Task: estimate the PBEsol0 result for tetragonal Cd<sub>2</sub>SnGeAs<sub>4</sub> (I-4).
Answer: calculated E<sub>gap</sub> 1.04 eV

Q: What does PET-MAD-S 1.6 (machine-learned potential) give for tetragonal ordered Mg<sub>0.8</sub>Zn<sub>0.2</sub>O (I4/m) ((100) in-plane biaxial strain of +0.5%)?
A: The average lattice thermal conductivity at room temperature is 14.79 W m-1 K-1, the κ<sub>lat</sub> ⊥ c at room temperature is 14.04 W m-1 K-1, the c-axis κ<sub>lat</sub> at room temperature is 16.30 W m-1 K-1 and the lattice thermal conductivity (κ<sub>xx</sub> + κ<sub>yy</sub> + κ<sub>zz</sub>)/3 at room temperature with one isotope per element is 15.21 W m-1 K-1.

Q: What does DFT (PBEsol) give for monoclinic Sn<sub>2</sub>HfGeN<sub>4</sub> (Cm) (remark: without LO-TO splitting)?
A: The top zone-centre optical mode is 777 1/cm.

Task: estimate the DFT (r2SCAN) result for tetragonal LaCo<sub>2</sub>B<sub>2</sub> (I4/mmm) ((001) in-plane biaxial strain of -1%).
Answer: mean atomic volume 13.0 A^3/atom

Q: What does DFT (r2SCAN) give for trigonal RaP<sub>2</sub>O<sub>6</sub> (P-31m)?
A: The calculated E<sub>gap</sub> is 4.84 eV.

Q: What does DFT (r2SCAN) give for cubic NaSr<sub>4</sub>B<sub>3</sub>N<sub>6</sub> (Im-3m)?
A: The density is 3.791 g cm⁻³, the average distance from each atom to its closest neighbor is 1.813 Å, the unit cell dimension a is 7.543 Å and the ⟨d<sub>NN</sub>⟩ (Sr site, 6-fold coordination) is 2.722 Å.
In experiments on it, the density is 3.754 g/cm³ (cubic, calculated from X-ray cell) and a = 7.568 Å (diffraction).

Task: estimate the r2SCAN-L result for tetragonal La<sub>2</sub>NiP<sub>2</sub> (I4/mmm).
Answer: mean density of states in a window of roughly ±0.2 eV centred on E<sub>F</sub> 0.281 states/eV per atom

Task: estimate the PET-OMAD-S (machine-learned potential) result for cubic Ca<sub>3</sub>SnSe<sub>4</sub> (Pm-3m).
Answer: incompressibility 52 GPa